Simulation summary

With PET-OMat-S (machine-learned potential), we obtain for ordered Ba0.5Sr0.5HfO3 (No. 123) a bulk modulus of 160 GPa.

With PET-OMAD-S (machine-learned potential), we obtain for SrCu2PbSe4 (Ama2) a bulk modulus of 39 GPa.

Calculations on quaternary Heusler CrFeCoGa (No. 216) with PET-OMat-S (machine-learned potential) yield a bulk modulus of 125 GPa.

With PBEsol, we obtain for wurtzite CdO a bulk modulus of 104 GPa. Experiment gives CdO (Fm-3m) a bulk modulus of 147 GPa (powder, high-pressure X-ray diffraction).

With MACE-MPA-0 (machine-learned potential), we obtain for ScGaAs2O8 (P-4) a bulk modulus of 20 GPa.

With rigid-ion Morse (force field), we obtain for MgCoO2 (No. 166) a bulk modulus of 164 GPa.

Calculations on Ca6TiO8 (No. 225) with SevenNet-0 (machine-learned potential) yield a bulk modulus of 102 GPa.

With PET-OMAD-S (machine-learned potential), we obtain for HfWSiPd (No. 47) a bulk modulus of 194 GPa.

With GFN1-xTB (tight binding), we obtain for Ga8P3NAs4 (No. 160) a bulk modulus of 64 GPa.

Calculations on rock-salt ScN (Fm-3m) with r2SCAN yield a bulk modulus of 214 GPa. Measurements on it find a bulk modulus of 221 GPa (powder, synchrotron XRD in a diamond anvil cell to 53.9 GPa).

With MACE-MPA-0 (machine-learned potential), we obtain for Ir6PtNi (No. 187) a bulk modulus of 326 GPa.

With PET-MAD-S 1.6 (machine-learned potential), we obtain for W2O3Te3 (No. 35) (remark: doubtful: it relaxed to a cell whose proportions differ from the given one's by over 8%) a bulk modulus of 17 GPa.